Calculated properties

Within GGA-PBE, Mg6Zn2PN (P4/mmm) is found to have a c33 of 109.2 GPa and a c44 of 20.47 GPa.
Within LDA, ordered PbS0.5Se0.5 (R-3m) is found to have a c33 of 89.99 GPa, a c44 of 55.37 GPa, a Poisson's ratio (Hill) of 0.259, a longitudinal sound speed in the polycrystalline material of 3.595 km/s, a polycrystalline shear wave velocity of 2.050 km/s and a Debye temperature from elastic constants of 229.7 K.
w-BN was studied in PW91, where its c33 equals 1016 GPa, its c44 equals 332.8 GPa, its Poisson's ratio (Hill) equals 0.118, its Vickers hardness predicted by an empirical model equals 58.12 GPa, its longitudinal sound speed in the polycrystalline material equals 16.02 km/s and its polycrystalline shear wave velocity equals 10.55 km/s. When it is measured, the Knoop hardness is 3400 kgf/mm² (wurtzite), the longitudinal speed of sound is 16000 m/s (wurtzite, orientational average, inelastic X-ray scattering) and the transverse speed of sound is 11450 m/s, or 11.45 km/s (wurtzite, orientational average, inelastic X-ray scattering). When BN (cubic, F-43m) is measured, the Poisson's ratio is 0.12 (polycrystal, 298 K).
Within GGA-PBE, geikielite (MgTiO3) is found to have a c33 of 255.0 GPa, a c44 of 73.03 GPa, a Poisson's ratio (Hill) of 0.277, a longitudinal sound speed in the polycrystalline material of 8.472 km/s, a polycrystalline shear wave velocity of 4.704 km/s and a Debye temperature from elastic constants of 711.8 K. As measured, it has a longitudinal speed of sound of 8.38 km/s (ilmenite structure, polycrystal), a transverse speed of sound of 4.49 km/s (ilmenite structure, polycrystal) and a Debye temperature of 687 K (from elastic constants, from the density and sound velocities measured by Liebermann).
Within GGA-PBE, ordered ZnS0.5Se0.5 (P3m1) is found to have a c33 of 122.5 GPa, a c44 of 24.42 GPa, a Poisson's ratio (Hill) of 0.299, a longitudinal sound speed in the polycrystalline material of 4.711 km/s, a polycrystalline shear wave velocity of 2.521 km/s and a Debye temperature from elastic constants of 299.1 K.
Within GGA-PBEsol, defect chalcopyrite CdGa2S4 (I-4) is found to have a c33 of 58.15 GPa, a c44 of 33.83 GPa, a Poisson's ratio (Hill) of 0.265, a longitudinal sound speed in the polycrystalline material of 4.178 km/s, a polycrystalline shear wave velocity of 2.361 km/s and a Debye temperature from elastic constants of 278.3 K. When CdGa2S4 (phase not stated) is measured, the Debye temperature is 373 K (80 K, calorimetric, effective value from heat capacity at the stated temperature).
Zr2SSe3 (P3m1) was studied in GFN1-xTB (tight binding) (remark: doubtful: it relaxed to a cell whose proportions differ from the given one's by over 8%), where its c33 equals 68.82 GPa, its c44 equals 2.77 GPa and its Poisson's ratio (Hill) equals 0.378.
Within r²SCAN, wurtzite InP is found to have a c33 of 136.6 GPa, a c44 of 28.41 GPa, a Poisson's ratio (Hill) of 0.286, a Vickers hardness predicted by an empirical model of 5.162 GPa, a longitudinal sound speed in the polycrystalline material of 4.923 km/s and a polycrystalline shear wave velocity of 2.694 km/s. Experiment gives InP (F-43m) a microindentation hardness of 435 kgf/mm², or 4.27 GPa, a longitudinal speed of sound of 4.99 km/s and a transverse speed of sound of 3.1 km/s. Experiment gives InP (zincblende, F-43m) a Poisson's ratio of 0.369 (300 K, stress and strain within {111} plane; derived from measured elastic constants, ultrasonic wave velocity).